First-principles data

crystal  symmetry  case  method  remark  result  lab value
Y4AlSb5  I4/m  on the lattice of Y4ScSb5  r²SCAN  -  mean distance to the nearest neighbour 2.996 Å; mean distance from the Al site to its 6 nearest neighbours 2.976 Å  -
Nb₂WAl₁₂  Cm  -  PET-OMat-S (machine-learned potential)  without LO-TO splitting  top optical phonon 390 cm⁻¹  -
TiFe₂Zn  P4/mmm  -  GGA-PBEsol  doubtful  volume 12.3 Å³ per atom  -
NiSn  C2/m  -  r²SCAN  -  volume 16.4 Å³ per atom  NiSn (P63/mmc): volume 18.18 Å³/atom (diffraction)
monteponite (cadmium(II) oxide)  -  -  HSE06  doubtful  calculated band gap 0.84 eV  optical gap 2.5 eV
Ga2AlNSb2  P3m1  -  HSE06  -  calculated band gap 0.00 eV  -
RhCo₄  I4/m  -  PET-OMat-S (machine-learned potential)  -  bulk modulus 142 GPa  -
cubic perovskite SrFeO3  Pm-3m  spins parallel  PBEsol+SOC  -  largest spin moment on one atom 2.659 μB; largest orbital moment on one atom, in size 0.021 μB  SrFeO3 (perovskite, Pm-3m): ordered moment 2.7 μB (for Fe, 77 K, helical spin structure)
InGa4P4Sb  Imm2  -  r²SCAN  -  volume 22.7 Å³ per atom  -
PbCd4S3Se2  Imm2  -  r²SCAN  -  hole mass (harmonic mean over directions) 1.590 m_e  -
Sn3Bi4  P-43m  at 2 GPa  r²SCAN  -  volume 35.9 Å³ per atom  -
Fe2Co2Ga  R-3m  -  GGA-PBEsol  -  elastic constant C44 77.26 GPa; Poisson's ratio (Hill average) 0.309; longitudinal speed of sound in a polycrystal 6.039 km/s; transverse speed of sound in a polycrystal 3.175 km/s; elastic Debye temperature 472.6 K  -
Al2SSe2  I41md  -1.2% uniaxial strain along [110]  GGA-PBEsol  -  volume 26.8 Å³ per atom  -
lithium thioantimonate  I4/mmm  pressure: 4.5 GPa  GGA-PBEsol  -  density of states within about 0.2 eV of the Fermi level 0.490 states/eV per atom  -
BaZrSn₂O₆  P4mm  -  LDA  -  calculated band gap 2.44 eV  -
Ba2MnS3  Pnma  -  HSE06  not the ground state  net moment 0.83 μB per atom  -